DFT results

OsP4 (No. 20) | OFR2 | volume: 15.6 Å³/atom
L12 Ni3Ge | CHGNet 0.3.0 (machine-learned potential) | volume: 11.4 Å³/atom
Mg2ZnY2Mn (No. 107) | GGA-PBEsol | volume: 21.6 Å³/atom
ordered Ge0.375Si0.625 (No. 121) | HSE | volume: 21.1 Å³/atom
YZnSn2 (No. 129), biaxially strained by +0.5% in the (001) plane | r²SCAN+SOC | volume: 23.4 Å³/atom
BeCd2Zn2Se5 (No. 44) | PET-MAD-S 1.6 (machine-learned potential) | volume: 23.8 Å³/atom
Pb3ZnSe4 (No. 121) | HISS | volume: 34.7 Å³/atom
Ca2PtP (No. 38) | PET-OMat-S (machine-learned potential) | volume: 23.3 Å³/atom
BaScGeF (No. 129) | BEEF-vdW | volume: 26.0 Å³/atom
zinc-blende CdTe (F-43m), at 3 GPa | Stillinger-Weber (force field) | volume: 31.4 Å³/atom [measured: CdTe (F-43m) at ambient pressure: volume = 34.01 Å³/atom (diffraction)]
MgSc2SiN4 (I-42m) | r²SCAN | volume: 12.6 Å³/atom
InGa2N2As (No. 156), at a pressure of 10 GPa | r²SCAN+D4 | volume: 14.9 Å³/atom
V5Au (No. 65) | r²SCAN | volume: 13.8 Å³/atom
NiY2SiO6 (No. 148) | PET-OMat-S (machine-learned potential) | volume: 10.6 Å³/atom
ScRuCo2C (P4/mmm), -1% biaxial strain in the (001) plane | optB88-vdW | volume: 11.7 Å³/atom
Ag2CdGeSe3Te (No. 8), biaxially strained by +1.6% in the (010) plane | vdW-DF2 | volume: 32.1 Å³/atom
TiNi2B2 (No. 139) | GGA-PBEsol | volume: 9.3 Å³/atom
SrGaAlS4 (No. 125) | r²SCAN | volume: 23.8 Å³/atom
Ag2CuAl9 (No. 164) | EAM (force field) | volume: 16.3 Å³/atom
BaSrNb2O6 (Fm-3m), at 2.5 GPa | GGA-PBEsol | volume: 13.1 Å³/atom
Ru3Pt2Ni (No. 123), biaxially strained by +1.5% in the (100) plane | mBEEF | volume: 13.4 Å³/atom
AuCd-type MoPt, uniaxial strain ε = +1% along [001] | LAK | volume: 15.7 Å³/atom
MgSrNF (R3m) | DFT-LDA (remark: doubtful: it relaxed to a cell whose proportions differ from the given one's by over 8%) | volume: 16.2 Å³/atom
Ag3PO4 (No. 164), uniaxial strain ε = -0.5% along [11-20] | HSE | volume: 14.5 Å³/atom [measured: unstrained Ag3PO4 (P-43n): volume = 13.68 Å³/atom (diffraction)]